Computed values

When In2AuSb3 in Cm (Imm2 order) is calculated with DFT-PBEsol, the volume per atom is 32.5 Å³/atom.

We ran SevenNet-l3i5 (machine-learned potential) on Zr2WTiO8 in Pm and found that its volume per atom is 12.4 Å³/atom.

When zinc-blende boron phosphide in F-43m (-1.5% axial strain in the [111] direction) is calculated with PET-OMat-S (machine-learned potential), the volume per atom is 11.6 Å³/atom. When unstrained BP (F-43m) is measured, the volume is 11.77 Å³/atom (diffraction).

When BN in P-6m2 (+0.5% uniaxial strain along [11-20]) is calculated with DFT (LDA), the volume per atom is 8.4 Å³/atom. When unstrained BN (F-43m) is measured, the volume is 5.91 Å³/atom (diffraction).

We ran AM05 on yttrium scandium nitride (YSc2N3) in I4/mmm (ε_biax = -0.75% in the (110) plane) and found that its volume per atom is 12.2 Å³/atom.

When ordered GeS0.25Se0.75 in P21 (-1.2% axial strain in the [010] direction) is calculated with rev-vdW-DF2, the volume per atom is 22.7 Å³/atom.

When FeVN2Cl2 in P-6m2 (+1% axial strain in the [1-100] direction) is calculated with rev-vdW-DF2, the volume per atom is 15.4 Å³/atom.

When FeOCl-type zirconium nitride bromide (ε_biax = -1.6% in the (001) plane) is calculated with PBE+D3(BJ), the volume per atom is 21.0 Å³/atom. Experiment gives unstrained ZrNBr (Pmmn) a volume of 21.37 Å³/atom (diffraction).

We ran PBE+D3(BJ) on zirconium platinum sulfide (ZrPtS4) in P2/m and found that its volume per atom is 19.7 Å³/atom.

We ran PBE+D3(BJ) on ordered Hf0.5Ti0.5I4 in P2 and found that its volume per atom is 38.1 Å³/atom.

We ran DFT-r2SCAN on Mn3AlC in Pm-3m (at 10 GPa) (remark: doubtful) and found that its volume per atom is 11.5 Å³/atom.

We ran revPBE on Ag2YInSe4 in I-4 and found that its volume per atom is 30.9 Å³/atom.

When BiSb3SeTe5 in R3m is calculated with PET-MAD-S 1.6+D3(BJ) (machine-learned potential), the volume per atom is 32.3 Å³/atom.

We ran EAM (force field) on the Fe-Co-Pd compound FeCoPd in P3m1 (-2% axial strain in the [0001] direction) and found that its volume per atom is 12.6 Å³/atom.

We ran PBEsol+U on LuZn3PAs2 in P-6m2 (+0.5% axial strain in the [0001] direction) and found that its volume per atom is 24.3 Å³/atom.

We ran SevenNet-l3i5 (machine-learned potential) on CrF3 (chromium(III) fluoride) in R-3c and found that its volume per atom is 12.7 Å³/atom.